Experiment gives Ba2ZrTiO6 (alloy, Pm-3m) at ambient pressure a band gap of 3.3 eV (diffuse reflectance). HSE06 hybrid DFT predicts that Ba$_{2}$ZrTiO$_{6}$ [Fm-3m] (under 15 GPa pressure) has a theoretical bandgap energy of 4.0 eV.

HSE03 predicts that trisodium arsenide [P6$_{3}$/mmc] has a theoretical bandgap energy of 0.6 eV.

GW (G0W0@LDA) gives HfGeO4 [Cmmm] (-2.4% biaxial strain in the (010) plane) a theoretical bandgap energy of 4.0 eV.

DFT (PBE) gives Nb$_{2}$W$_{2}$Mo [C2/m] a theoretical bandgap energy of 0.0 eV.

DFT (PBEsol) gives AlNbRu$_{6}$ [P4/mmm] (biaxial ε$_{∥}$ = +3.6%, (001) plane) a theoretical bandgap energy of 0.0 eV.

HSE06@PBE gives NaLi$_{2}$F$_{3}$ [Immm] (under 3 GPa pressure) a theoretical bandgap energy of 10.1 eV.

DFT (PBE) gives AgGaSeTe [P3m1] (uniaxially strained by -1.6% along [0001]) a theoretical bandgap energy of 0.0 eV.

DFT-LDA predicts that a sheet of PbS has a theoretical bandgap energy of 1.5 eV.

rVV10 predicts that GeBi$_{2}$Sb$_{2}$Se$_{7}$ [P3m1] (biaxial ε$_{∥}$ = +0.5%, (0001) plane) (remark: doubtful: the gap is so narrow that the bands may be crossed or inverted) has a theoretical bandgap energy of 0.1 eV.

r2SCAN+SOC gives Zr3Mo3Bi2 [R32] (-1% biaxial strain in the (0001) plane) a theoretical bandgap energy of 0.0 eV.

LAK predicts that Sr$_{2}$CaTi$_{3}$O$_{9}$ [P4/mmm] (under 1.5 GPa pressure) has a theoretical bandgap energy of 2.5 eV.

HSEsol gives InGaAsSb [P3m1] (+4.5% shear deformation between [0001] and [1-100]) a theoretical bandgap energy of 0.3 eV.

revPBE predicts that Ti$_{2}$CoCu [P4/mmm] has a theoretical bandgap energy of 0.0 eV.

DFT-LDA gives Al$_{4}$B$_{4}$N$_{7}$As [Pmm2] a theoretical bandgap energy of 1.3 eV.

DFT (PBEsol) gives TiTaNbC$_{3}$ [I4mm] (biaxial ε$_{∥}$ = -1.6%, (001) plane) a theoretical bandgap energy of 0.0 eV.

DFT-LDA predicts that Zn$_{2}$Cd$_{3}$Sn$_{3}$O$_{8}$ [C2] has a theoretical bandgap energy of 0.8 eV.